crystal, space group, theory, result, experimental value
beta-GaAlO3, C2/m, PBE, net magnetic moment 0.00 μB per atom, -
Cs2SrCaTh2Cl14, Cmcm, r2SCAN+rVV10, volume 29.0 Å³ per atom, -
lithium bismuth oxide LiBiO2, "P4mm, no. 99", optB86b-vdW, volume 14.1 Å³ per atom, LiBiO2 (Ibam): volume 14.51 Å³/atom (diffraction)
Rh2IrSb3Te3, "P2_1, no. 4", r²SCAN, formation energy -0.51 eV per atom, -
K2NaIF2, "P4/mmm, no. 123", diffusion Monte Carlo on cohesion (with LDA's fixed nodes), cohesive energy by diffusion Monte Carlo 3.52 eV per atom, -
alpha-YSF, "P4/nmm, no. 129", DD-r2SCANH with spin-orbit coupling, calculated band gap 2.83 eV, -
zinc manganese oxide ZnMnO2, "I-42d, no. 122", r2SCAN+U, largest altermagnetic splitting 0.14 eV; lead of the best altermagnetic order over the best other 22.2 meV per magnetic atom, -
N2S4O4, "P1, no. 1", HSE06, calculated least direct gap 2.34 eV, -